According to AM05, GaCuSTe in I2₁2₁2₁ has a volume of 22.5 Å³ per atom. At the HSEsol level, GaRh₂Mg in Fm-3m shows a volume of 13.5 Å³ per atom. According to PBEsol, platinum diarsenide in Pa-3 has a bulk modulus K of 156 GPa. Experiment gives PtAs2 (Pa-3) a bulk modulus of 224 GPa (cubic pyrite, powder, synchrotron X-ray diffraction in diamond anvil cell). At the PBEsol level, zincblende magnesium telluride shows a volume of 33.4 Å³ per atom. When MgTe (P63mc) is measured, the volume is 32.42 Å³/atom (diffraction). At the SOGGA11 level, V₃HfSi₂C₆ in P3m1 shows a volume of 11.9 Å³ per atom. At the PET-OMAD-S (machine-learned potential) level, Ga₄NP₂As in Pmm2 shows a max. Γ phonon freq. (computed cell) of 534.8 cm-1. According to r2SCAN, tetraindium triselenide in R-3m (keeping the In₄Te₃ lattice) has a ⟨dNN⟩ of 2.966 Å and a mean distance d_avg of the 6 nearest atoms from the Se site of 3.089 Å. At the HISS level, GaMoNbSc in P4mm (biaxial ε∥ = -0.5%, (110) plane) shows a calculated E_gap of 0.00 eV. At the PBEsol level, ordered In₀.₂₅Al₀.₇₅P₀.₇₅As₀.₂₅ in Pm (keeping the GaAl₃P₃As lattice) (remark: without LO-TO splitting) shows a highest-frequency Γ mode without LO–TO splitting of 468 cm-1. According to SevenNet-l3i5 (machine-learned potential), HfK₂TeO₆ in Fm-3m (under uniaxial strain of +1.2% in the [001] direction) has a volume of 13.3 Å³ per atom. According to OFR2, FeVP in P6₃/mmc has a DOS near EF (about ±0.2 eV) of 1.081 states/eV per atom. According to r2SCAN, Ag2ZnSnTe4 in I-42m has a volume of 32.2 Å³ per atom. At the PBEsol level, yuanjiangite (SnAu) (under uniaxial strain of +1% in the [1-100] direction) shows a DOS near EF (about ±0.2 eV) of 0.330 states/eV per atom, a Fermi velocity averaged over the Fermi surface of 11.45 10⁵ m/s, a strain energy of 0.333 meV/atom and a tension-positive uniaxial stress of 0.481 GPa. According to LDA, AsNO in I2₁2₁2₁ (keeping the PNO lattice) has a calculated smallest valence-to-conduction band gap at the same k-point of 3.116 eV. At the r2SCAN level, disilicon dinitride oxide in Cc shows an average bond length from Si to its 4 closest atoms of 1.709 Å. At the r2SCAN level, ordered Mg₀.₅Cd₀.₅Te in I-42d shows a Hill-averaged shear modulus GH of 13.84 GPa, a Young's modulus (Voigt–Reuss–Hill average) of 37.13 GPa, an elastic stiffness coefficient c11 of 49.95 GPa, an elastic stiffness coefficient c12 of 33.33 GPa and an elastic stiffness coefficient c13 of 33.43 GPa.